crystal  space group  system  experiment  functional  remark  result
Co₂PdPt₂  C2/m  -  -  DFT-PBEsol  -  total magnetic moment per atom 0.96 μB/atom
K₂TaCl₆  Fm-3m  -  volume = 27.72 Å³/atom (293 K, diffraction)  DFT-r2SCAN  -  volume 26.7 Å^3/atom
MnFe  Cmmm  (010) plane strained biaxially by +2.4%, remaining dimensions unchanged  -  DFT-PBEsol  doubtful  avg. NN distance r_NN 2.461 angstrom; d_min(Mn–first shell) 2.463 angstrom; maximum first-shell Mn–neighbour separation r_max 2.513 angstrom
C₂H₈FNOGe  P-1  at a pressure of 4.5 GPa  -  rev-vdW-DF2  -  computed VBM–CBM gap 4.59 eV
TaV₃Co₄Ge₄  P-1  -  -  MACE-MPA-0 (machine-learned potential)  -  compression modulus 199 GPa
Rh₂RuAl₄  R3m  -1% biaxial strain parallel to (0001)  -  HISS  -  volume 14.0 Å^3/atom
Cu2ZrTe3  P21/m  -  -  DFT-r2SCAN  doubtful: the gap is so narrow that the bands may be crossed or inverted  computed minimum direct band gap 0.144 eV
Sc₄RuRh  I422  at a pressure of 4 GPa  -  DFT-PBEsol  -  volume 18.6 Å^3/atom
C₁₄H₁₆N₂Se₆  P-1  at a pressure of 4 GPa  -  r2SCAN+D3(BJ)  -  volume 10.0 Å^3/atom
Hf4Ag3PdCu4  Fmm2  -  -  DFT-r2SCAN  -  cell parameter a 6.766 angstrom; b-axis length 6.796 angstrom; lattice constant c 17.18 angstrom; crystal density 11.76 g cm⁻³; avg. NN distance r_NN 2.749 angstrom
Pb₃Te₄  C2/m  -  -  MACE-MPA-0 (machine-learned potential)  -  Hill-averaged shear modulus G_H 10.98 GPa; isotropic Young's modulus in the Voigt–Reuss–Hill (VRH) scheme 28.99 GPa; Poisson's ratio (Voigt–Reuss–Hill average) 0.320; v_L (polycrystal) 2.365 km/s; transverse wave speed c_T in a polycrystalline solid 1.217 km/s; Debye characteristic temperature from elastic data 122.6 K
MnFeSi₂  P4/mmm  -  -  DFT-r2SCAN  -  ΔE_f -0.21 eV per atom
FeCoPtPd  Pmmm  in the FeCoPtNi lattice  -  DFT (LDA)  -  orbital moment of the most magnetic element 0.083 Bohr magnetons
Na₂PbSiSe₄  I-42m  -  -  DFT-HSE06  -  ΔE_f -0.83 eV per atom
UAsTe  I4/mmm  -  -  SevenNet-l3i5 (machine-learned potential)  without LO-TO splitting  highest-frequency Γ mode without LO–TO splitting 178 1/cm
V₂CoNiSi₂  P-4m2  -  -  AM05  doubtful  total magnetic moment per atom 0.00 μB/atom